In the lab, NiFe (P4/mmm) at ambient pressure shows a volume of 11.49 Å³/atom (diffraction). When NiFe (space group Pm-3m) (under 7.5 GPa pressure) is calculated with SCAN, the average volume per atom is 10.9 A^3/atom.

When ordered Hf<sub>0.25</sub>Ti<sub>0.75</sub>Si (space group Pm) is calculated with PBEsol, the average volume per atom is 15.2 A^3/atom.

When Zr<sub>2</sub>N (space group P4<sub>2</sub>/mnm) (-1.5% equibiaxial strain in (001)) is calculated with PBEsol, the average volume per atom is 15.4 A^3/atom.

When In<sub>4</sub>P<sub>2</sub>BiSb (space group Cm) is calculated with PBE, the average volume per atom is 32.1 A^3/atom.

We ran r2SCAN on In<sub>2</sub>Al<sub>3</sub>Sb<sub>2</sub>As<sub>3</sub> (space group R3m) (under 2 GPa pressure) and found that its average volume per atom is 26.7 A^3/atom.

When AlB<sub>3</sub>P<sub>4</sub> (space group Pmm2) is calculated with rev-vdW-DF2, the average volume per atom is 17.3 A^3/atom.

When TlScF<sub>4</sub> (space group P4/mmm) is calculated with PBEsol, the average volume per atom is 17.6 A^3/atom.

We ran PBE on TmHo<sub>3</sub>Mn<sub>8</sub> (space group Cm) and found that its average volume per atom is 16.6 A^3/atom.